With DFT (LDA), we obtain for a nanosheet of TiS₂ in P-3m1 (1 layer) a workfunction of 5.98 eV.
With DFT-PBE, we obtain for the (11-20) surface of InGa2PSb2 in P3m1 (8.7 Å film) a mean NN distance of 2.561 Å, a film thickness (nucleus to nucleus) of 7.732 Å and a min. internuclear distance of 2.347 Å.
Calculations on a neutral Zr vacancy in a sheet of Hf2ZrS6 (36-atom cell, from the pure elements) with DFT-PBE (remark: doubtful: it includes the strain energy of another functional's geometry) yield an E_form of 7.12 eV.
Calculations on Ga₃AlPSb₃ in Pm with DFT-PBEsol yield an E_form of -0.14 eV per atom.
With DFT-HSE06, we obtain for C on the N site in γ-Si₃N₄ (3.12% C) a calculated maximum bandgap in the neighbourhood of the Fermi energy of 3.334 eV, a calculated HOMO-LUMO gap of 0.000 eV, a net μ_spin per cell of 1 Bohr magnetons and a maximum local spin moment of 0.289 Bohr magnetons. Measurements on undoped Si3N4 (cubic spinel, Fd-3m) find a band gap of 4.8 eV (powder, soft X-ray absorption and emission spectroscopy).
With RPBE, we obtain for the (101) surface of PtS in P42/mmc (9.2 Å film) an ionization potential of 5.35 eV.
Calculations on the (0001) B₆P surface in R-3m (7.9 Å film) with PBE+D3(BJ) yield an ionization potential of 5.47 eV.
Calculations on the (010) surface of Ni2GeSi in P21/m (6.9 Å film) with DFT-PBEsol yield a workfunction of 4.72 eV.
Calculations on Bi substituting for Sn (site 3 of 3) in HfSn3S8 in Cm (1 in 6) with r2SCAN+D3(BJ) (remark: doubtful: the moment doesn't fit the electron count, so bands are partly filled on this k-mesh) yield a calculated HOMO-LUMO gap of 0.000 eV.
With DFT (LDA), we obtain for Ni on the Co site in CoFe₇ in Im-3m (1 in 4) a DOS within ~0.4 eV of E_F of 1.128 states/eV per atom, an electron spin polarization in an energy window around E_F of 7.42 %, a net μ_spin per cell of 64.15 Bohr magnetons and a maximum local spin moment of 2.168 Bohr magnetons.
Calculations on CoIn₂Li₃O₆ in C2/m with DFT-r2SCAN (remark: doubtful) yield a harmonic mean of the directional hole effective masses of 5.090 m0.
With PET-OMAD-S (machine-learned potential), we obtain for Bi on the Se site (site 1 of 3) in WNbSSe₃ in P3m1 (1 in 12) (remark: doubtful: it includes the strain energy of another functional's geometry) a substitution energy E_sub of 1.69 eV.
Calculations on the (100) Ga₂NP surface in Pmn2₁ (3.5 Å film) with MACE-MPA-0+D3(BJ) (machine-learned potential) yield a surface energy of 0.68 J/m2.
Calculations on neutral Ti on the Al site in gamma-AlTi (32-atom cell) with r2SCAN+rVV10 yield a DOS within ~0.4 eV of E_F of 0.869 states/eV per atom.
Calculations on InAgCl₄ in C2/m with PBE+D3(BJ) yield a unit-cell parameter a of 11.84 Å, a b lattice parameter of 3.822 Å, a c-axis lattice parameter of 6.820 Å, a ρ_calc of 4.014 g/cm³, a mean NN distance of 2.565 Å and a conventional-cell β of 102.3 degrees.
With PBEsol+D3, we obtain for the (001) GaCsS₂-mC16 surface in C2/c (8.3 Å film) a conduction band minimum below the vacuum level of 2.25 eV.